1. cubic perovskite ZrBaO3: LDA calculated band gap 3.18 eV [experimental value: band gap = 5.3 eV (cubic perovskite)]
2. Sc2PbTe4 (No. 119), external pressure of 3 GPa: revPBE volume 31.3 Å³ per atom
3. Lu2CdS4 (Fd-3m): r²SCAN calculated band gap 1.57 eV [experimental value: band gap = 2.5 eV (powder, 300 K, optical)]
4. TaScO4 (No. 119): LDA static permittivity 26.2
5. ordered CrP0.5As0.5 (No. 187), external pressure of 4.5 GPa: PBE net moment 1.00 μB per atom
6. ordered Sn0.25Ge0.375Si0.375 (No. 8), under uniaxial strain of +0.5% in the [100] direction: vdW-DF2 density of states within about 0.2 eV of the Fermi level 0.067 states/eV per atom, energy relative to the unstrained cell 0.216 meV/atom, uniaxial stress, positive in tension 0.462 GPa
7. VTaC2 (No. 123): PBEsol density of states within about 0.2 eV of the Fermi level 0.491 states/eV per atom, mean Fermi velocity 5.310 10⁵ m/s, shear modulus (Hill average) 228.8 GPa, Young's modulus (Hill average) 557.0 GPa, elastic constant C11 632.6 GPa, elastic constant C12 235.5 GPa
8. Fe2RuPd (Pmmm): PET-OMat-S (machine-learned potential) volume 13.1 Å³ per atom